compound, symmetry, case, theory, remark, result, expt.
Al7Ba2Si, P-4m2, -, HSE06, -, volume per atom 23.1 Å³/atom, -
As2BIn2Sb, Imm2, -, PET-OMat-S+D3(BJ) (machine-learned potential), without LO-TO splitting, highest Γ-point phonon frequency 585 cm⁻¹, -
RbTlIn2Cl4, P2/m, -, LDA, -, "Hill shear modulus 7.98 GPa; aggregate Young's modulus Y (VRH) 21.75 GPa; Poisson's ratio (Voigt–Reuss–Hill average) 0.364; speed of sound (longitudinal, polycrystalline) 2.876 km s⁻¹; polycrystalline transverse sound velocity 1.330 km s⁻¹", -
BiGaK2O4, P2/m, -, HSE06, -, calculated E_g 2.32 eV, -
AlMgO4Sc, R3m, -, PET-OMAD-S (machine-learned potential), -, isotropic average of the lattice thermal conductivity tensor at 300 K 15.41 W/mK; κ_L perpendicular to c at 300 K 17.90 W/mK; c-axis κ_lat at 300 K 10.44 W/mK; lattice thermal conductivity (κ_xx + κ_yy + κ_zz)/3 at 300 K with one isotope per element 15.50 W/mK, "AlMgO4Sc (R-3m): thermal conductivity 6.2 W/(m K) (295 K, dc heated bar)"
Li3Lu2ScTe6, P-31m, -, AM05, -, calculated E_g 0.63 eV, -
Ga6HfLa3Sc2, Cmmm, -, PBEsol, doubtful: it relaxed to a cell whose proportions differ from the given one's by over 8%, formation energy per atom -0.56 eV per atom, -
PbTa2O6, P4/mmm, -, LDA, -, calculated smallest valence-to-conduction band gap at the same k-point 2.733 eV, -
BrCa3Cl2Sb, P4/mmm, -, PBEsol, -, "softest optical mode frequency at q = 0 (negative if unstable) 33.17 cm⁻¹; orientationally averaged electronic relative permittivity ε_r,∞ 4.998; long-wavelength refractive index n_∞ averaged over polarisation directions 2.236", -
Ba2Au2In, Immm, -, PBEsol, -, "speed of sound (longitudinal, polycrystalline) 2.731 km s⁻¹; polycrystalline transverse sound velocity 1.365 km s⁻¹; θ_D from elastic constants 147.9 K", -
As2Mg4NaP, P4/mmm, -, PET-MAD-S 1.6+D3(BJ) (machine-learned potential), doubtful: the cell is unstable against strain in DFT, C11 98.58 GPa; C12 14.54 GPa; C13 6.94 GPa; C33 62.99 GPa; C44 -11.85 GPa, -
CsF4TlZn, I4mm, +1% axial strain in the [001] direction, HSE06, -, calculated E_g 5.43 eV, -
Zr2Ge, P4/nmm, -, PET-MAD-S 1.6 (machine-learned potential), -, Hill shear modulus 39.42 GPa; aggregate Young's modulus Y (VRH) 105.2 GPa; C11 124.7 GPa; C12 100.1 GPa; C13 75.05 GPa; C33 213.7 GPa, -
Ti2TaSb, P4/mmm, -, PBEsol, -, "C13 88.54 GPa; C33 289.6 GPa; C44 86.88 GPa; intraband plasma frequency ω_p (isotropic average) 3.864 eV; intraband plasma energy for polarisation parallel to the basal plane 3.664 eV; bare c-axis plasma frequency ω_p,c 4.236 eV", -
B3CY2, Imm2, -, MACE-MPA-0 (machine-learned potential), -, θ_D from elastic constants 726.5 K, -
SrZn2MgGa, I4mm, -, PBEsol, doubtful: the cell is unstable against strain in DFT, C11 87.77 GPa; C12 10.95 GPa; C13 37.77 GPa; C33 65.17 GPa; C44 -112.2 GPa, -
AlB2Ga2Sb5, R3m, -, HSE06, doubtful: the gap is so narrow that the bands may be inverted, hole eff. mass (directional harmonic avg.) 0.143 m_0, -
BaK2HfSe3S, P1, -, PBEsol, -, θ_D from elastic constants 163.4 K, -
AlI3Na2, Immm, -, PBEsol, -, calculated E_g 1.54 eV, -
TiNbNi2Zn2, P-3m1, "+2% uniaxial strain along [1-100], other dimensions held", r2SCAN+rVV10, -, calculated E_g 0.00 eV, -
CaClMgSb, R-3m, -, r2SCAN+D3(BJ), -, softest optical mode frequency at q = 0 (negative if unstable) 67.12 cm⁻¹, -
CNRuTi, R-3m, -, r2SCAN, -, volume per atom 10.1 Å³/atom, -
Pt3Ta5, Cmmm, -, r2SCAN, -, calculated E_g 0.00 eV, -
Sc2Te, I4/mmm, +1.5% isotropic strain within the (001) plane, r2SCAN+SOC, -, calculated E_g 0.00 eV, -